First-principles data

compound; space group; case; method; remark; result; observed
SnPtSSe3; Pm; sheet, 4 layers; DFT (LDA); doubtful; ionisation energy 5.06 eV; -
HfO₂; Pca2₁; (100) facet, 10.4 Å film; SevenNet-0 (machine-learned potential); -; surface formation energy 1.13 J/m^2; -
6R-TaS2; R3m; -; optB88-vdW; -; electronic DOS in a window of about ±0.2 eV centered on the Fermi energy 0.557 states/eV per atom; -
Ca2Sn; Pnma; (001) surface, 9.6 Å film; rev-vdW-DF2; doubtful: it includes the strain energy of another functional's geometry; surface formation energy 1.03 J/m^2; -
MoN; P63/mmc; (10-10) surface, 7.4 Å film; DFT (PBE); -; "mean nearest-neighbour distance 2.121 angstrom; distance between the top and bottom atomic planes of the slab 6.323 angstrom; minimum interatomic distance 2.103 angstrom"; -
ordered Na₂Si₀.₅Ge₀.₅S₃; Cm; -; DFT (r2SCAN); -; hole conductivity effective mass (directional harmonic mean) 1.546 mₑ; -
monoclinic Nb₆C₅; C2/m; O atom occupying a C lattice site (O_{C}) (site 3 of 3), 20% O; AM05; -; electronic DOS in a window of about ±0.4 eV centered on the Fermi energy 0.447 states/eV per atom; -
Cd3HgSe2Te2; P3m1; neutral Cd vacancy (site 3 of 3), 32-atom cell; DFT (LDA); -; theoretical gap between the highest occupied and lowest unoccupied levels 0.000 eV; -
ordered NiGe₀.₅Si₀.₅; Pmc2₁; (010) facet, 5.6 Å film; DFT (PBEsol); -; work function φ 4.45 eV; -
SnCSi₂₂; Amm2; -; AM05; -; mixing energy relative to SnSi₁₁ and CSi₁₁ in the Pmm2 structure 1.881 meV atom⁻¹; -
PtCoO₂ delafossite; -; (112̄0) facet, 5.6 Å film; PW91; -; work function φ 4.75 eV; -
Cs₂PbGeI₆; P4/m; -; DFT (PBE); -; B_0 16 GPa; -
ZrSSe; C2/m; neutral S antisite on the Se site (S_{Se}), 36-atom cell, from the pure elements; r²SCAN+D3(BJ); -; formation energy -0.42 eV; -
ZrSiC₂; P3m1; Sc atom occupying a Zr lattice site (Sc_{Zr}) (site 1 of 2), 1 in 8; DFT (PBE); -; "theoretical max. energy gap near E_F 0.888 eV; theoretical gap between the highest occupied and lowest unoccupied levels 0.000 eV"; -
bcc Sn; Im-3m; -; DFT (PBEsol); -; atomic volume 26.1 A^3/atom; Sn (I41/amd): volume 27.06 Å³/atom (298 K, diffraction)
alpha-GeSe; Pnma; free-standing 2D crystal, 4 layers; DFT (LDA); doubtful; energy of cleavage 0.37 J/m^2; -
InGa₂Al₃As₆; Cm; (010) facet, 12.2 Å film; DFT (PBEsol); -; ionisation energy 5.17 eV; -
zinc-blende InP; F-43m; -; DFT (r2SCAN); doubtful: it includes the strain energy of another functional's geometry; formation enthalpy -0.37 eV per atom; formation enthalpy -0.46 eV/atom (298 K)
B2 FeCo; Pm3̄m; (110) facet, 8.0 Å film; DFT (PBE); -; magnetic moment 2.25 μ_B/atom; -
ordered W₀.₅Mo₀.₅N; Imm2; -; DFT (PBEsol); -; "cell length a 2.844 angstrom; b-axis length 11.39 angstrom; c lattice constant 4.928 angstrom; density 12.80 g/cm³; mean nearest-neighbour distance 2.161 angstrom; minimum interatomic distance 2.156 angstrom"; -
Mg3Zn2O5; C2/m; (100) surface, 8.6 Å film; DFT (PBE); -; electron affinity χ 3.78 eV; -
Tl₂SnCl₆; I4/mmm; -; PET-OMat-S (machine-learned potential); -; atomic volume 30.0 A^3/atom; Tl2SnCl6 (Fm-3m): volume 27.53 Å³/atom (diffraction)
TiSiC2; P3m1; (11-20) surface, 4.8 Å film; DFT (PBE); -; work function φ 4.17 eV; -
ordered Mg₀.₅Cd₀.₂₅Zn₀.₂₅O; C2/m; N atom occupying an O lattice site (N_{O}) (next to 1 Cd, 3 Mg and 2 Zn), 12.5% N; DFT (PBEsol); -; "cell length a 10.29 angstrom; b-axis length 3.082 angstrom; c lattice constant 5.365 angstrom; mean dopant–neighbour distance over the 6 closest atoms 2.178 angstrom; per-atom volume change ΔV/V_0 0.817 %"; -
CoNiSi₄; R3̄m; Cu atom occupying a Ni lattice site (Cu_{Ni}), 1 in 4; SevenNet-l3i5 (machine-learned potential); -; energy of substitution 1.90 eV; -
ZrGeO4; I41/a; (001) surface, 5.3 Å film; PET-OMat-S+D3(BJ) (machine-learned potential); -; surface formation energy 1.17 J/m^2; -
NiCuAl₃; P3m1; (112̄0) facet, 8.1 Å film; DFT (PBE); doubtful: it includes the strain energy of another functional's geometry; surface formation energy 1.33 J/m^2; -
PdAuSn2; P-3m1; (11-20) surface, 4.2 Å film; DFT (PBEsol); -; surface formation energy 0.84 J/m^2; -
HgSb₂O₆; P3̄1m; P atom occupying a Sb lattice site (P_{Sb}), 1 in 6; DFT (PBE); -; "cell length a 5.243 angstrom; c lattice constant 5.033 angstrom; mean dopant–neighbour distance over the 6 closest atoms 1.751 angstrom; per-atom volume change ΔV/V_0 -4.250 %"; -
Li₃TlTe₃; Pm3̄m; neutral Te vacancy (V_{Te}), 28-atom cell; PW91; doubtful; electronic DOS in a window of about ±0.4 eV centered on the Fermi energy 0.204 states/eV per atom; -
ordered SnTe₀.₂₅S₁.₂₅Se₀.₅; -; free-standing 2D crystal; DFT (PBEsol); doubtful; work function φ 5.10 eV; -
diamond cubic Si; Fd3̄m; (111) facet, 12.6 Å film, hydrogen-capped; DFT (r2SCAN); -; electron affinity χ 3.71 eV; -